Calculated properties

According to HSEsol+SOC, BaGeF6 (R-3) (remark: without LO-TO splitting) has a highest phonon wavenumber at q = 0 (without LO–TO splitting) of 637 cm-1. According to hybrid DFT (HSE06), Sr4N2HCl (R-3m) (remark: without LO-TO splitting) has a highest phonon wavenumber at q = 0 (without LO–TO splitting) of 774 cm-1. According to DFT-PBEsol, MoFe3Si2 (P4/mmm) (+0.8% uniaxial strain along [001]) (remark: without LO-TO splitting) has a highest phonon wavenumber at q = 0 (without LO–TO splitting) of 436 cm-1. According to MACE-MPA-0 (machine-learned potential), ordered TiTa0.5Nb0.5Ru2 (P4/mmm) (remark: without LO-TO splitting) has a highest phonon wavenumber at q = 0 (without LO–TO splitting) of 282 cm-1. According to DFT (r2SCAN), HfTiZnIn (P4mm) (+2.4% biaxial strain parallel to (001)) (remark: without LO-TO splitting) has a highest phonon wavenumber at q = 0 (without LO–TO splitting) of 222 cm-1. According to DFT (r2SCAN), Zr6PtSb2 (P-62m) (+3.6% biaxial strain in the (11-20) plane, other dimensions held) (remark: without LO-TO splitting) has a highest phonon wavenumber at q = 0 (without LO–TO splitting) of 201 cm-1. At the DFT (r2SCAN) level, MgYAu2Cd2 (P-3m1) (remark: without LO-TO splitting) shows a highest phonon wavenumber at q = 0 (without LO–TO splitting) of 227 cm-1. At the optPBE-vdW level, LaCuAs (P63/mmc) (fixed LaAgAs cell) (remark: without LO-TO splitting) shows a highest phonon wavenumber at q = 0 (without LO–TO splitting) of 134 cm-1. According to PBEsol+D3(BJ), fluorite-type SrCl2 (Fm-3m) (uniaxial ε_[110] = -2.4%, ε_⊥ = 0) (remark: without LO-TO splitting) has a highest phonon wavenumber at q = 0 (without LO–TO splitting) of 202 cm-1. At the DFT-PBEsol level, In2Ga5As7 (I-4m2) (remark: without LO-TO splitting) shows a highest phonon wavenumber at q = 0 (without LO–TO splitting) of 265 cm-1. At the HSE06+D3(BJ) level, SnPtS2Te2 (P3m1) (remark: without LO-TO splitting) shows a highest phonon wavenumber at q = 0 (without LO–TO splitting) of 309 cm-1. At the PET-OMAD-S (machine-learned potential) level, SrYAgS2Se (Cmcm) (remark: without LO-TO splitting) shows a highest phonon wavenumber at q = 0 (without LO–TO splitting) of 273 cm-1. According to hybrid DFT (HSE06), Ni5Li (P4/mmm) (remark: without LO-TO splitting) has a highest phonon wavenumber at q = 0 (without LO–TO splitting) of 389 cm-1. According to DFT-PBEsol, Na3F2Cl (P-3m1) (remark: without LO-TO splitting) has a highest phonon wavenumber at q = 0 (without LO–TO splitting) of 318 cm-1. According to DFT (r2SCAN), ScInGaN3 (P3m1) (remark: without LO-TO splitting) has a highest phonon wavenumber at q = 0 (without LO–TO splitting) of 636 cm-1. According to DFT-PBEsol, Mn2CoZn (P4mm) (external pressure of 2.5 GPa) (remark: doubtful; without LO-TO splitting) has a highest phonon wavenumber at q = 0 (without LO–TO splitting) of 278 cm-1. According to DFT-PBEsol, BaCo2Ge2 (I4/mmm) (fixed CaCo2Ge2 cell) (remark: without LO-TO splitting) has a highest phonon wavenumber at q = 0 (without LO–TO splitting) of 342 cm-1. According to DFT-PBEsol, NbNiCu2 (P4mm) (remark: without LO-TO splitting) has a highest phonon wavenumber at q = 0 (without LO–TO splitting) of 263 cm-1. According to PET-OMAD-S+D3(BJ) (machine-learned potential), RbMgCl3 (Pm-3m) (-0.5% biaxial strain parallel to (110)) (remark: without LO-TO splitting) has a highest phonon wavenumber at q = 0 (without LO–TO splitting) of 321 cm-1. At the SevenNet-0 (machine-learned potential) level, Sc2InO (R-3m) (remark: doubtful: it relaxed to a cell whose proportions differ from the given one's by over 8%; without LO-TO splitting) shows a highest phonon wavenumber at q = 0 (without LO–TO splitting) of 400 cm-1. At the DFT (r2SCAN) level, GaIn3N4 (Pmn21) (remark: without LO-TO splitting) shows a highest phonon wavenumber at q = 0 (without LO–TO splitting) of 635 cm-1. According to rVV10, SnSTe (C2/m) (+1.6% biaxial strain parallel to (100)) (remark: without LO-TO splitting) has a highest phonon wavenumber at q = 0 (without LO–TO splitting) of 244 cm-1. According to DFT-PBEsol, ZrSi3C4 (Amm2) (remark: without LO-TO splitting) has a highest phonon wavenumber at q = 0 (without LO–TO splitting) of 826 cm-1. At the PET-MAD-S 1.6 (machine-learned potential) level, CsMg4Bi3 (P4/mmm) (remark: without LO-TO splitting) shows a highest phonon wavenumber at q = 0 (without LO–TO splitting) of 253 cm-1. According to DFT-PBEsol, Sn2TaNbO7 (Cm) (remark: without LO-TO splitting) has a highest phonon wavenumber at q = 0 (without LO–TO splitting) of 812 cm-1. At the hybrid DFT (HSE06) level, chalcopyrite AgInTe2 (-2.4% biaxial strain parallel to (100)) (remark: without LO-TO splitting) shows a highest phonon wavenumber at q = 0 (without LO–TO splitting) of 172 cm-1. Measurements on unstrained AgInTe2 (I-42d) find a highest zone-centre phonon of 168 cm⁻¹ (far-infrared reflectivity). According to DFT-PBEsol, Y2FeZnC (P4/mmm) (remark: without LO-TO splitting) has a highest phonon wavenumber at q = 0 (without LO–TO splitting) of 755 cm-1. According to DFT (r2SCAN), VFe2Ni (R-3m) (remark: doubtful; without LO-TO splitting) has a highest phonon wavenumber at q = 0 (without LO–TO splitting) of 316 cm-1. At the DFT-PBEsol level, ScIrGa2 (Cmcm) (external pressure of 1.5 GPa) (remark: without LO-TO splitting) shows a highest phonon wavenumber at q = 0 (without LO–TO splitting) of 240 cm-1. According to SevenNet-l3i5 (machine-learned potential), SrCaRhGa (R3m) (remark: without LO-TO splitting) has a highest phonon wavenumber at q = 0 (without LO–TO splitting) of 223 cm-1. At the rVV10 level, HfVSe2Te2 (P-3m1) (remark: without LO-TO splitting) shows a highest phonon wavenumber at q = 0 (without LO–TO splitting) of 236 cm-1. At the hybrid DFT (HSE06) level, WPtNi2 (I-4m2) (remark: without LO-TO splitting) shows a highest phonon wavenumber at q = 0 (without LO–TO splitting) of 261 cm-1.